DFT results

- C54 Al2Ru, +2% equibiaxial strain in (001): TASK theoretical band gap Eg 0.39 eV [expt.: unstrained Al2Ru (Fddd): band gap 0.3 eV (polycrystal, 95% dense, Arrhenius fit of resistivity above 500 K)]
- CH6F6N3Bi (space group R-3m): HSE06+D3 theoretical band gap Eg 2.38 eV
- Sn4GeSi3 (space group P3m1), under 3 GPa pressure: PBEsol theoretical band gap Eg 0.00 eV
- NiTa (space group Pm-3m): HISS theoretical band gap Eg 0.00 eV